Calculated properties

When MnCr4Ir4 (space group Imm2) is calculated with GGA-PBEsol (remark: not the ground state), the formation energy per atom is -0.07 eV atom⁻¹. We ran r²SCAN on cubic Co6Hf2B (space group No. 225) and found that its mean atomic volume is 11.6 Å^3/atom. When monoclinic C6F4Cl2 (space group No. 14) is calculated with rVV10 (remark: doubtful), the directionally averaged hole effective mass (harmonic mean) is 4.256 m_0. We ran SevenNet-l3i5 (machine-learned potential) on Y2Pt3Pd3 (space group Pmmm) and found that its Voigt–Reuss–Hill shear modulus is 51.66 GPa, its polycrystalline Young's modulus (Hill) is 138.7 GPa, its Poisson's ratio νH in the Hill approximation is 0.342, its longitudinal acoustic velocity (polycrystalline average) is 4.114 km s⁻¹, its shear sound speed (polycrystalline) is 2.015 km s⁻¹ and its Debye temperature from elastic constants is 258.7 K. When fct PtCo (biaxially strained by +4.5% in the (001) plane) is calculated with GGA-PBEsol, the relative change in the (001) interplanar spacing is -5.212 %. When monoclinic In2TlCsCl4 (space group No. 10) is calculated with r²SCAN (remark: without LO-TO splitting), the highest phonon wavenumber at q = 0 (without LO–TO splitting) is 154 cm^-1. We ran r²SCAN on orthorhombic Ru3WZr2Si3 (space group No. 38) (+3% biaxial (001) strain at constant perpendicular cell length) and found that its density of states within about 0.2 eV of the Fermi energy is 0.596 states/eV per atom, its E_strained − E_unstrained is 39.94 meV atom⁻¹ and its mean in-plane normal stress in the tension-positive convention is 13.12 GPa. When Ca4AgO5 (space group I4/m) is calculated with GGA-PBEsol, the formation energy per atom is -2.46 eV atom⁻¹. We ran rSCAN on hexagonal AlTi2N (space group No. 194) (uniaxially strained by +0.8% along [0001]) and found that its density of states within about 0.2 eV of the Fermi energy is 0.455 states/eV per atom. We ran AM05+U on NpCl3 (space group P63/m) (+0.5% uniaxial strain along [0001]) and found that its mean atomic volume is 25.5 Å^3/atom. In experiments on unstrained NpCl3 (P63/m), the volume is 25.36 Å³/atom (diffraction). We ran GGA-PBEsol on tetragonal RuCr4 (space group No. 87) (biaxially strained by -2% in the (100) plane) and found that its density of states within about 0.2 eV of the Fermi energy is 1.119 states/eV per atom, its E_strained − E_unstrained is 14.12 meV atom⁻¹ and its mean in-plane normal stress in the tension-positive convention is -9.963 GPa. When tetragonal Ni9FeHf2 (space group No. 123) is calculated with HISS, the computed energy band gap is 0.00 eV. When rhombohedral SnCaO3 (space group No. 148) ([1-100], [11-20] shear strain component = +0.75%) is calculated with r²SCAN, the absorption edge at α = 10 μm⁻¹ is 4.714 eV, the R(589 nm) is 9.976 %, the refractive index at 589 nm is 1.923, the extinction coefficient κ (λ = 589 nm) is 0.000, the refractive index at 193 nm is 2.080 and the extinction coefficient κ (λ = 193 nm) is 0.436. When tetragonal GaFe5 (space group No. 123) (keeping the Fe5Si lattice) is calculated with MS1, the density of states within about 0.2 eV of the Fermi energy is 0.655 states/eV per atom, the spin polarisation near the Fermi level is -3.47 % and the largest single-site spin moment (m_max) is 2.455 Bohr magnetons. When monoclinic PdHfZr2Si4 (space group No. 6) (uniaxially strained by +1.2% along [100]) is calculated with revTPSS, the computed energy band gap is 0.00 eV. When PbHgZnTe3 (space group I4mm) (at 1 GPa) is calculated with HSE, the density of states within about 0.2 eV of the Fermi energy is 0.375 states/eV per atom. When cubic LaAgRb2Cl6 (space group No. 225) is calculated with GGA-PBEsol, the lowest zone-center optical phonon frequency (negative if imaginary) is -55.05 cm^-1, the mean high-frequency relative permittivity is 3.130, the polarization-averaged long-wavelength refractive index is 1.769 and the optical anisotropy Δn (ne − no) is 0.000. When rhombohedral PdPtCo3 (space group No. 160) (ferromagnetic order) is calculated with r2SCAN-L, the net magnetic moment μ is 1.20 μB per atom. When trigonal AlHgCsF6 (space group No. 149) is calculated with PET-MAD-S 1.6 (machine-learned potential), the Voigt–Reuss–Hill shear modulus is 10.38 GPa, the polycrystalline Young's modulus (Hill) is 28.28 GPa, the second-order elastic constant C11 is 63.91 GPa, the second-order elastic constant C12 is 48.23 GPa, the second-order elastic constant C13 is 20.01 GPa and the second-order elastic constant C33 is 35.37 GPa. When MgGaF5 (space group P-1) is calculated with GGA-PBEsol (remark: doubtful; without LO-TO splitting), the highest phonon wavenumber at q = 0 (without LO–TO splitting) is 888 cm^-1. When rhombohedral AlRu6 (space group No. 148) is calculated with GGA-PBEsol, the mean atomic volume is 13.9 Å^3/atom. We ran GGA-PBEsol on H-phase AlTi2C and found that its density of states within about 0.2 eV of the Fermi energy is 0.333 states/eV per atom. We ran r2SCAN+rVV10 on trigonal GeBi2Sb2Se7 (space group No. 164) (remark: without LO-TO splitting) and found that its highest phonon wavenumber at q = 0 (without LO–TO splitting) is 203 cm^-1. We ran r²SCAN on rhombohedral Hg7Se5Te2 (space group No. 160) (biaxially strained by +0.75% in the (0001) plane) and found that its relative change in the (0001) interplanar spacing is -0.639 %.